DFT results

formula	space group	case	theory	remark	result	lab value
InMoCa2N	#123	-	PET-OMat-S (machine-learned potential)	-	bulk modulus 74 GPa	-
NbHfAlO6	#163	-	HSE06 hybrid DFT	-	calculated smallest direct gap 4.267 eV	-
RuRh2Ag	P3m1	on the lattice of RuCo2Ag	MS2	-	density of states within about 0.2 eV of the Fermi level 1.194 states/eV per atom; mean Fermi velocity 3.378 10⁵ m/s	-
RuPdSrGe2	#119	-	r2SCAN meta-GGA	-	density 7.541 g/cm³; mean distance to the nearest neighbour 2.638 Å; lattice constant a 4.205 Å; lattice constant c 10.97 Å; mean distance from the Pd site to its 4 nearest neighbours 2.471 Å	-
Al3In3NP5	#156	-	GFN1-xTB (tight binding)	-	shear modulus (Hill average) 28.12 GPa; Young's modulus (Hill average) 74.34 GPa; elastic constant C11 115.2 GPa; elastic constant C12 52.09 GPa; elastic constant C13 43.07 GPa; elastic constant C33 119.7 GPa	-
silicon carbide (SiC)	#44	+0.8% (100) biaxial strain	LC-ωPBE	-	calculated smallest direct gap 7.783 eV	unstrained SiC (3C, F-43m): smallest direct gap 6.0 eV (298 K)
Al3Nb2Hf2	#191	-	r2SCAN meta-GGA	-	density of states within about 0.2 eV of the Fermi level 0.725 states/eV per atom	-
GaVF6	#148	-	DFT (PBEsol)	without LO-TO splitting	highest zone-center phonon frequency 627 cm-1	-
NbAg3S2Te2	#35	-	r2SCAN meta-GGA	-	calculated band gap 1.3 eV	-
LiRb2OCl	#123	-	PET-MAD-S 1.6 (machine-learned potential)	-	shear modulus (Hill average) 15.86 GPa; Young's modulus (Hill average) 40.24 GPa; elastic constant C11 59.90 GPa; elastic constant C12 13.72 GPa; elastic constant C13 7.43 GPa; elastic constant C33 86.11 GPa	-
chalcopyrite magnesium silicon arsenide	-	strained +5.4% in shear between [001] and [100]	EV93	-	calculated smallest direct gap 1.473 eV	unstrained MgSiAs2 (I-42d): optical gap 1.83 eV (at an unstated temperature)
Cd5S2Se2Te	#160	-	HSE06 hybrid DFT	-	density of states within about 0.2 eV of the Fermi level 0.090 states/eV per atom	-